Al2O3 [R-3] by PBE0 → theoretical smallest direct gap 8.526 eV [observed: Al2O3 (R-3c): band gap = 8.8 eV]
AsBaFZn [P4/nmm, No. 129], [100] axis strained uniaxially by -2.4% by PW91 → theoretical smallest direct gap 0.244 eV
hafnium titanate [P-4m2, No. 115] by RPBE → theoretical smallest direct gap 2.337 eV
Ge2N4Si [R3m, No. 160], ε_biax = +1.5% in the (0001) plane by DFT-PBE → theoretical smallest direct gap 1.878 eV
Bi2SbTe3 [P3m1] by DFT-HSE06 (remark: doubtful: the gap is so narrow that the bands may be crossed or inverted) → theoretical smallest direct gap 0.172 eV
HfO5W [C2, No. 5], ε_biax = +2.4% in the (100) plane by DFT-PBEsol → theoretical smallest direct gap 2.316 eV
platinum disulphide, ultrathin sheet, at the lattice parameters of PtSe2 by DFT-HSE06 → theoretical smallest direct gap 2.258 eV
AgLuP2Zn [P3m1, No. 156] by DFT (LDA) → theoretical smallest direct gap 0.707 eV
CdHgMg2Te4 [Cm, No. 8] by RPBE → theoretical smallest direct gap 1.035 eV
GaAlPSb [Pmm2] by r²SCAN+D3(BJ) → theoretical smallest direct gap 0.776 eV
wurtzite gallium(III) antimonide [P63mc, No. 186] by DFT-HSE06 → theoretical smallest direct gap 0.273 eV [observed: GaSb (P63mc): band gap = 0.84 eV (nanostructure, monochromated valence EELS onset)]
Al2GaLuO6 [R3, No. 146], ε_biax = -1.2% in the (10-10) plane by HSE06@PBE → theoretical smallest direct gap 5.835 eV
In4S5Se [C2, No. 5], under an applied pressure of 4 GPa by GW (G0W0@PBEsol) → theoretical smallest direct gap 1.007 eV
Al2AsP [P3m1, No. 156] by DFT-HSE06 → theoretical smallest direct gap 2.721 eV
CGeLi4O6 [C2, No. 5] by DFT-PBEsol → theoretical smallest direct gap 4.329 eV
AlBInN3 [P21, No. 4], [010] axis strained uniaxially by -2.4% by revTPSS → theoretical smallest direct gap 2.493 eV